At the LAK level, rhombohedral perovskite potassium niobate shows a modulus of rigidity (Hill average) of 39.70 GPa, a Young's modulus (Voigt–Reuss–Hill average) of 106.7 GPa, an elastic stiffness constant C11 of 218.7 GPa, an elastic stiffness constant C12 of 78.87 GPa and an elastic stiffness constant C13 of 54.58 GPa. According to LDA, rock-salt potassium fluoride has a modulus of rigidity (Hill average) of 21.21 GPa, a Young's modulus (Voigt–Reuss–Hill average) of 54.87 GPa, an elastic stiffness constant C11 of 97.86 GPa, an elastic stiffness constant C12 of 17.44 GPa and an elastic stiffness constant C44 of 13.41 GPa. In experiments on KF (Fm-3m), the shear modulus is 16.7 GPa (rock salt, 295 K, Hill average of single-crystal constants, ultrasonic pulse), the Young's modulus is 41 GPa, the C11 is 64.8 GPa (NaCl type, single crystal, 300 K, adiabatic), the C12 is 15 GPa (cubic, single crystal, 298 K) and the C44 is 12.5 GPa (rocksalt). At the PBEsol level, Sc2InN3 (space group I4/mmm) (-1.2% uniaxial strain along [001]) shows a modulus of rigidity (Hill average) of 134.2 GPa, a Young's modulus (Voigt–Reuss–Hill average) of 330.6 GPa, an elastic stiffness constant C11 of 392.3 GPa, an elastic stiffness constant C12 of 81.64 GPa and an elastic stiffness constant C13 of 129.9 GPa. According to PET-OMAD-S (machine-learned potential), ilmenite-type magnesium metasilicate (12 GPa) has a modulus of rigidity (Hill average) of 142.4 GPa, a Young's modulus (Voigt–Reuss–Hill average) of 359.1 GPa, an elastic stiffness constant C11 of 496.9 GPa, an elastic stiffness constant C12 of 181.6 GPa, an elastic stiffness constant C13 of 127.5 GPa and an elastic stiffness constant C33 of 410.7 GPa. Experimentally, MgSiO3 (R-3) at ambient pressure has a shear modulus of 132 GPa (single crystal, Brillouin spectroscopy at room conditions) and a C11 of 457 GPa (single crystal, Brillouin spectroscopy at room conditions). Experimentally, MgSiO3 (ilmenite structure, R-3) at ambient pressure has a C12 of 168 GPa (298 K) and a C13 of 70 GPa (298 K). Experimentally, MgSiO3 (ilmenite, R-3) at ambient pressure has a C33 of 382 GPa (single crystal). Experimentally, MgSiO3 (phase not stated) at ambient pressure has a Young's modulus of 90 GPa (ceramic). According to PET-MAD-S 1.6 (machine-learned potential), Al2CuTi (space group P3m1) has a modulus of rigidity (Hill average) of 36.25 GPa, a Young's modulus (Voigt–Reuss–Hill average) of 96.49 GPa, an elastic stiffness constant C11 of 128.8 GPa, an elastic stiffness constant C12 of 84.51 GPa, an elastic stiffness constant C13 of 56.67 GPa and an elastic stiffness constant C33 of 209.6 GPa. At the PBEsol level, KRbBr2 (space group P4/mmm) shows a modulus of rigidity (Hill average) of 7.44 GPa, a Young's modulus (Voigt–Reuss–Hill average) of 19.08 GPa, a highest Γ-point phonon frequency of the simulation cell of 104.7 cm-1, an alloy formation enthalpy from the Fm-3m parent compounds KBr and RbBr of 7.007 meV atom⁻¹, a Poisson's ratio (Voigt–Reuss–Hill average) of 0.283 and an isotropic aggregate VP of 2.806 km/s. According to PET-OMAD-S (machine-learned potential), NbTaB2 (space group P4/mmm) has a modulus of rigidity (Hill average) of 164.0 GPa, a Young's modulus (Voigt–Reuss–Hill average) of 398.8 GPa, an elastic stiffness constant C11 of 445.2 GPa, an elastic stiffness constant C12 of 170.2 GPa, an elastic stiffness constant C13 of 87.81 GPa and an elastic stiffness constant C33 of 525.1 GPa. At the PET-OMAD-S (machine-learned potential) level, ZnHgSSe (space group P3m1) shows a modulus of rigidity (Hill average) of 20.63 GPa, a Young's modulus (Voigt–Reuss–Hill average) of 55.35 GPa, an elastic stiffness constant C11 of 79.63 GPa, an elastic stiffness constant C12 of 43.90 GPa, an elastic stiffness constant C13 of 41.60 GPa and an elastic stiffness constant C33 of 117.0 GPa. According to PET-OMAD-S (machine-learned potential), half-Heusler TiPtGe (space group F-43m) (at 6 GPa) has a modulus of rigidity (Hill average) of 62.84 GPa, a Young's modulus (Voigt–Reuss–Hill average) of 169.9 GPa, an elastic stiffness constant C11 of 245.4 GPa, an elastic stiffness constant C12 of 163.5 GPa, an elastic stiffness constant C44 of 83.71 GPa and a Poisson's ratio (Voigt–Reuss–Hill average) of 0.352. According to PET-MAD-S 1.6 (machine-learned potential), RhCuAl2 (space group P3m1) has a modulus of rigidity (Hill average) of 58.74 GPa, a Young's modulus (Voigt–Reuss–Hill average) of 152.1 GPa, an elastic stiffness constant C11 of 193.8 GPa, an elastic stiffness constant C12 of 74.65 GPa, an elastic stiffness constant C13 of 80.16 GPa and an elastic stiffness constant C33 of 264.9 GPa. According to PBEsol, Li4Br3Cl (space group Pm-3m) has a modulus of rigidity (Hill average) of 19.93 GPa, a Young's modulus (Voigt–Reuss–Hill average) of 49.00 GPa, a highest Γ-point phonon frequency of the simulation cell of 240.1 cm-1, an alloy formation enthalpy from the Fm-3m parent compounds LiCl and LiBr of 10.91 meV atom⁻¹, a Poisson's ratio (Voigt–Reuss–Hill average) of 0.229 and an isotropic aggregate VP of 4.136 km/s. According to PET-OMat-S (machine-learned potential), SnPtO2 (space group R-3m) has a modulus of rigidity (Hill average) of 20.43 GPa, a Young's modulus (Voigt–Reuss–Hill average) of 57.73 GPa, an elastic stiffness constant C11 of 113.3 GPa, an elastic stiffness constant C12 of 82.93 GPa, an elastic stiffness constant C13 of 113.0 GPa and an elastic stiffness constant C33 of 278.2 GPa. At the PBEsol+D3(BJ) level, niningerite (magnesium sulfide) shows a modulus of rigidity (Hill average) of 61.43 GPa, a Young's modulus (Voigt–Reuss–Hill average) of 147.8 GPa, an elastic stiffness constant C11 of 180.8 GPa, an elastic stiffness constant C44 of 54.51 GPa and a transverse acoustic velocity vT in polycrystalline form of 4.726 km/s. At the PET-OMAD-S (machine-learned potential) level, ScB2 (space group P6/mmm) (on the lattice of YB2) shows a modulus of rigidity (Hill average) of 116.5 GPa, a Young's modulus (Voigt–Reuss–Hill average) of 242.7 GPa, an elastic stiffness constant C11 of 306.1 GPa, an elastic stiffness constant C12 of 5.70 GPa, an elastic stiffness constant C13 of -2.55 GPa and an elastic stiffness constant C33 of 199.5 GPa. As measured, unstrained ScB2 (P6/mmm) has a Young's modulus of 480 GPa (experiment quoted from Levchenko et al.). According to PET-OMat-S (machine-learned potential), Ca3GeAs (space group Pm-3m) has a modulus of rigidity (Hill average) of 20.00 GPa, a Young's modulus (Voigt–Reuss–Hill average) of 49.84 GPa, an elastic stiffness constant C11 of 80.56 GPa, an elastic stiffness constant C12 of 8.75 GPa, an elastic stiffness constant C44 of 13.23 GPa and a Poisson's ratio (Voigt–Reuss–Hill average) of 0.246. At the PBEsol level, AlBaGeH (space group P3m1) (+1% equibiaxial strain in (0001)) shows a modulus of rigidity (Hill average) of 39.00 GPa, a Young's modulus (Voigt–Reuss–Hill average) of 91.79 GPa, an elastic stiffness constant C11 of 121.8 GPa, an elastic stiffness constant C12 of 25.11 GPa and an elastic stiffness constant C13 of 23.99 GPa. At the PET-OMAD-S (machine-learned potential) level, InPd (space group Pm-3m) shows a modulus of rigidity (Hill average) of 35.70 GPa, a Young's modulus (Voigt–Reuss–Hill average) of 97.89 GPa, an elastic stiffness constant C11 of 149.7 GPa, an elastic stiffness constant C12 of 114.8 GPa, an elastic stiffness constant C44 of 57.46 GPa and a Poisson's ratio (Voigt–Reuss–Hill average) of 0.371. According to PET-OMAD-S (machine-learned potential), hcp magnesium (0.5 GPa) has a modulus of rigidity (Hill average) of 20.45 GPa, a Young's modulus (Voigt–Reuss–Hill average) of 51.91 GPa, an elastic stiffness constant C11 of 65.96 GPa, an elastic stiffness constant C12 of 26.95 GPa, an elastic stiffness constant C13 of 20.06 GPa and an elastic stiffness constant C33 of 71.32 GPa. Experimentally, Mg (P63/mmc) at ambient pressure has a shear modulus of 17.3 GPa (single crystal, Hill average of measured single-crystal constants), a Young's modulus of 45 GPa (soft), a C12 of 24.9 GPa (single crystal) and a C13 of 21.7 GPa (single crystal, 298 K, adiabatic, ultrasonic pulse). Experimentally, Mg (hcp, P63/mmc) at ambient pressure has a C33 of 61 GPa (single crystal, 298 K). Experimentally, Mg (hexagonal, P63/mmc) at ambient pressure has a C11 of 59.7 GPa (single crystal, 293 K, ultrasonic). At the PBEsol level, lithium calcium germanate (Li2CaGeO4) (space group I-42m) shows a modulus of rigidity (Hill average) of 47.30 GPa, a Young's modulus (Voigt–Reuss–Hill average) of 120.5 GPa, an elastic stiffness constant C11 of 217.2 GPa, an elastic stiffness constant C12 of 50.97 GPa and an elastic stiffness constant C13 of 64.92 GPa. At the PET-OMAD-S (machine-learned potential) level, Y4SeS3 (space group Pm-3m) shows a modulus of rigidity (Hill average) of 35.56 GPa, a Young's modulus (Voigt–Reuss–Hill average) of 94.64 GPa, a highest Γ-point phonon frequency of the simulation cell of 278.0 cm-1, an alloy formation enthalpy from the Fm-3m parent compounds YS and YSe of 17.42 meV atom⁻¹, a Poisson's ratio (Voigt–Reuss–Hill average) of 0.331 and an isotropic aggregate VP of 5.178 km/s. According to MACE-MPA-0 (machine-learned potential), Sn2CuPd (space group P-3m1) has a modulus of rigidity (Hill average) of 22.15 GPa, a Young's modulus (Voigt–Reuss–Hill average) of 60.93 GPa, an elastic stiffness constant C11 of 100.7 GPa, an elastic stiffness constant C12 of 79.86 GPa, an elastic stiffness constant C13 of 57.49 GPa and an elastic stiffness constant C33 of 142.9 GPa. At the SevenNet-0 (machine-learned potential) level, MoWTaP3 (space group P3m1) shows a modulus of rigidity (Hill average) of 62.92 GPa, a Young's modulus (Voigt–Reuss–Hill average) of 172.4 GPa, an elastic stiffness constant C11 of 248.4 GPa, an elastic stiffness constant C12 of 165.6 GPa, an elastic stiffness constant C13 of 222.8 GPa and an elastic stiffness constant C33 of 413.8 GPa. At the MACE-MPA-0 (machine-learned potential) level, Al2RhMo (space group P4/mmm) shows a modulus of rigidity (Hill average) of 76.86 GPa, a Young's modulus (Voigt–Reuss–Hill average) of 197.9 GPa, an elastic stiffness constant C11 of 277.0 GPa, an elastic stiffness constant C12 of 87.15 GPa, an elastic stiffness constant C13 of 124.1 GPa and an elastic stiffness constant C33 of 184.2 GPa. According to PW91, AlB2As3 (space group I-4m2) has a modulus of rigidity (Hill average) of 74.91 GPa, a Young's modulus (Voigt–Reuss–Hill average) of 180.3 GPa, an elastic stiffness constant C11 of 211.7 GPa, an elastic stiffness constant C12 of 24.91 GPa and an elastic stiffness constant C13 of 59.43 GPa.